First-principles data

crystal & space group & system & theory & remark & result & lab value \\
\hline
ThMn2Si2 & I4/mmm & - & AM05 & not the ground state & density of states N(E) averaged over approximately E$_{F}$ ± 0.2 eV 0.684 states/eV per atom; electron spin polarization in an energy window around E$_{F}$ -18.31 %; largest atomic spin magnetic moment 1.757 μ_B & ordered moment 1.75 μB (tetragonal, for Mn) \\
La$_{2}$RuAlO$_{6}$ & P4/mmm, No. 123 & - & GGA-PBEsol & - & density of states N(E) averaged over approximately E$_{F}$ ± 0.2 eV 0.339 states/eV per atom; electron spin polarization in an energy window around E$_{F}$ -10.48 %; largest atomic spin magnetic moment 0.209 μ_B & - \\
Ta$_{2}$O$_{5}$ & Pbam, No. 55 & - & MACE-MPA-0 (machine-learned potential) & doubtful: it relaxed to a cell whose proportions differ from the given one's by over 8% & cell volume per atom 17.4 Å^3/atom & Ta2O5 (Pmmm): volume 12.73 Å³/atom (diffraction) \\
ScBiMn$_{2}$O$_{6}$ & R3, No. 146 & uniaxial [0001] strain of +1.2% & MACE-MPA-0 (machine-learned potential) & - & cell volume per atom 12.4 Å^3/atom & - \\
orthorhombic CdSnO$_{3}$ & - & - & MACE-MPA-0+D3(BJ) (machine-learned potential) & - & cell volume per atom 12.3 Å^3/atom & - \\
ordered AlAs$_{0.5}$Sb$_{0.5}$ & P3m1, No. 156 & - & PET-OMat-S+D3(BJ) (machine-learned potential) & - & cell volume per atom 25.9 Å^3/atom & - \\
K$_{2}$HgBiF$_{6}$ & Fm$\bar{3}$m, No. 225 & - & GGA-PBEsol & - & volumetric mass density 4.751 g/cm^3; mean distance to the closest neighbouring atom 2.481 angstrom; unit cell dimension a 9.440 angstrom; average distance from the K site to its 12 nearest neighbors 3.340 angstrom & - \\
Ba$_{2}$ZrTiO$_{6}$ & P4/mmm, No. 123 & uniaxial [110] strain of +1.2% & GGA-PBE & - & calculated smallest direct gap 1.959 eV & - \\
IrNi$_{3}$Si$_{4}$ & Pm, No. 6 & under biaxial strain of +1.5% in the (010) plane, other dimensions fixed & r²SCAN & - & mean distance to the closest neighbouring atom 2.324 angstrom; minimum distance from Si to its nearest neighbors 2.290 angstrom; maximum first-shell bond length around silicon 2.712 angstrom & - \\
ordered W$_{0.5}$Mo$_{0.5}$Ni & Pmm2, No. 25 & -0.8% isotropic strain within the (100) plane & GGA-PBEsol & doubtful & average v$_{F}$ 3.280 10⁵ m/s & - \\
NaSnP & P4/nmm, No. 129 & - & GGA-PBEsol & - & lowest optical-branch frequency at the BZ center (negative for an imaginary mode) 50.45 cm^-1 & - \\
YNi$_{2}$P$_{2}$C & I4/mmm, No. 139 & - & PET-OMat-S (machine-learned potential) & - & cell volume per atom 13.5 Å^3/atom & - \\
ordered Sn$_{0.125}$Ge$_{0.875}$ & P3m1, No. 156 & +1.5% isotropic strain within the (0001) plane & GGA-PBEsol & - & strain along the (0001) plane normal -0.589 % & - \\
CuP2 & P21/c & - & GGA-PBEsol & doubtful & static ε$_{r}$ 17.7 & - \\
Na$_{2}$O & Fm$\bar{3}$m, No. 225 & uniaxial [111] strain of +1.2% & GGA-PBE & - & lowest optical-branch frequency at the BZ center (negative for an imaginary mode) 229.4 cm^-1; one-third of the trace of the high-frequency dielectric tensor 3.255; long-wavelength refractive index n$_{∞}$ averaged over polarisation directions 1.804 & - \\
Ti3Co2Ni2Si5 & Pmm2 & +3% biaxial strain in the (001) plane & r²SCAN & - & calculated bandgap 0.00 eV & - \\
Ni$_{2}$Sn & P6$_{3}$/mmc, No. 194 & - & PET-OMat-S (machine-learned potential) & - & ΔH$_{f}$ -0.16 eV per atom & - \\
BeMnAsCl & Cm, No. 8 & - & rev-vdW-DF2 & - & total magnetic moment per atom 0.00 μ_B/atom & - \\
ordered CdSe$_{0.25}$Te$_{0.75}$ & P3m1, No. 156 & -2% isotropic strain within the (0001) plane & r²SCAN & - & effective mass of electrons 0.10 m₀ & - \\
GeBiSbS$_{4}$ & I$\bar{4}$m2, No. 119 & - & GGA-PBEsol & - & cell volume per atom 23.1 Å^3/atom & - \\
Pb2SrP2O8 & R-3m & - & GGA-PBEsol & doubtful & hole effective mass m$_{h}$* harmonically averaged over directions 2.400 m₀ & - \\
ZnCdSeTe & Pmm2, No. 25 & uniaxial [010] strain of +1% & Stillinger-Weber (force field) & - & strain energy 0.542 meV/atom; uniaxial stress σ (positive in tension) 0.631 GPa & - \\
InAlP2 & P3m1 & -0.5% biaxial strain in the (0001) plane & CHGNet 0.3.0+D3(BJ) (machine-learned potential) & - & cell volume per atom 22.2 Å^3/atom & - \\
Na2MnGeS4 & I-42m & -3.6% biaxial strain in the (110) plane, other dimensions held & GGA-PBEsol & - & largest atomic spin magnetic moment 4.001 μ_B; strain energy 17.59 meV/atom; average in-plane stress (σ$_{xx}$ + σ$_{yy}$)/2 (tensile > 0) -4.033 GPa & - \\